Calculated properties

At the PBEsol level, monoclinic aluminum selenide in Cc (+2% biaxial strain in the (001) plane) shows an atomic volume of 25 Å³/atom. Experimentally, unstrained Al2Se3 (Cc) has a volume of 24.63 Å³/atom (diffraction).